- AgCd2GaSe4 (Cm), -1% biaxial strain in the (010) plane: HSE06 hybrid DFT calculated energy gap 0.70 eV [measured: unstrained AgCd2GaSe4 (Pmn21): band gap = 1.7 eV (293 K, optical absorption edge)]
- Ga5Al2N7 (Imm2), Imm2-ordered, unlike-pair fraction 43%: HSE06 hybrid DFT calculated energy gap 3.52 eV